Calculated properties

Crystal  Space group  System  Theory  Formation enthalpy [eV atom⁻¹]  measured
MgAu8  C2/m  -  r2SCAN  -0.16  -
cubic Ru2PaY  Fm-3m  -  r2SCAN  -0.39  -
monoclinic BiLiO2  C2/c  -  r²SCAN+rVV10  -1.57  -
orthorhombic UPaAs4  Pmma  -  r2SCAN  -0.98  -
tetragonal Al7Pd2Ti  I4/mmm  -  r2SCAN  -0.56  -
trigonal ZnPbTeO6  P312  -  r²SCAN+rVV10  -1.22  -
Na2SnTeO6  P21/c  -  r²SCAN+rVV10  -1.71  -
tetragonal Ga4Mo2Mg  I4/mmm  -  r2SCAN  -0.09  -
Na2CaGeO4  P-421c  no spin  r2SCAN  -2.18  -
tetragonal Al7Pt2Ti  I4/mmm  -  r2SCAN  -0.75  -
cubic MnCo2Ge  Fm-3m  -  r2SCAN  -0.27  formation enthalpy = -127 kJ/mol (give or take 0.031, at 298 K, by direct synthesis calorimetry)
KScTe2  R-3m  -  r²SCAN+rVV10  -1.49  -
hexagonal Pd6Ge2P  P-62m  -  r2SCAN  -0.52  -
monoclinic NiCo2Ta  C2/m  -  r2SCAN  -0.19  -
orthorhombic Ni4SmSb  Cmmm  -  r2SCAN  -0.39  -
I-WCu2S4  -  -  HSE06+D3  -0.40  -
orthorhombic Tl3NaOBr2  Imm2  -  rev-vdW-DF2  -0.87  -
tetragonal CdCsPO4  I-4  -  r²SCAN+rVV10  -2.17  -
rhombohedral AgSr2O2At  R-3m  -  r2SCAN  -1.96  -
orthorhombic AlGaO3  Pna21  -  r2SCAN  -2.67  -
rhombohedral ThLa3N4  R-3m  -  PBE  -1.40  -
tetragonal PtLaGe  I41md  -  r2SCAN  -1.21  -
anorpiment (As2S3)  P-1  -  r²SCAN+rVV10  -0.17  As2S3 (amorphous): formation enthalpy = -66.9 kJ/mol (298.15 K)
hexagonal SnRu  P6/mmm  -  r2SCAN  -0.01  -